Computed values

Formula  Space group  measured  Functional  Volume [Å^3/atom]
Sc2CuSi  I41md  -  r²SCAN+rVV10  18.2
monoclinic SnIr₃Zr₂ScTe₂  Cm, #8  -  r²SCAN+rVV10  21.0
triclinic WYCa₅O₇F₅  P1, #1  -  r²SCAN+rVV10  13.5
monoclinic MoTi₂Zr₄PaSe₁₆  C2/m, #12  -  r²SCAN+rVV10  25.0
monoclinic Be₄Zn₃O₇  P2₁, #4  -  r²SCAN  8.7
hexagonal Zr₂Sc₄RbB₁₀O₂  P6̄m2, #187  -  r²SCAN  11.1
cubic Sn₄PdTe₄  P4̄3m, #215  -  r²SCAN+rVV10  30.1
trigonal PtRe  P3̄m1, #164  -  r²SCAN  15.0
GaAl2Te3  C2/m  -  r²SCAN+rVV10  31.2
hexagonal V₃Sr₅O₁₃  P6̄, #174  -  r²SCAN+U  15.6
orthorhombic FeMnSr₃O₆  Cmcm, #63  -  r²SCAN+U  13.7
cubic AlIrOsZr  F4̄3m, #216  -  r²SCAN  15.6
Ti2Al5Ge  Cmmm  -  PBEsol  15.4
hexagonal Bi₃Sn₂Hf₃Cs  P6/mmm, #191  -  r²SCAN+rVV10  30.2
trigonal Mo₂Li₆Te₃Se₄  P312, #149  -  r²SCAN+rVV10  21.1
monoclinic SnSi₅  C2/m, #12  -  r²SCAN+rVV10  22.4
CuAu-ordered AlCuS₂  -  AlCuS2 (I-42d): volume = 18.57 Å³/atom (diffraction)  r²SCAN+rVV10  18.1
NaBeP  P63/mmc  -  r²SCAN+rVV10  16.8
orthorhombic Fe₂MnGe₂  Pmma, #51  -  r²SCAN  14.1
SrBr2  Pa-3  SrBr2 (P4/n): volume = 32.22 Å³/atom (diffraction)  r²SCAN+rVV10  34.8
hexagonal WTaSi  P6̄2m, #189  -  r²SCAN  15.3
Zn3Be8GaTe12  P1  -  r²SCANh  24.7
triclinic V₂SiO₅  P1̄, #2  -  r²SCAN+U  10.4
cubic SrS₂O₇  Pa3̄, #205  -  r²SCAN  19.6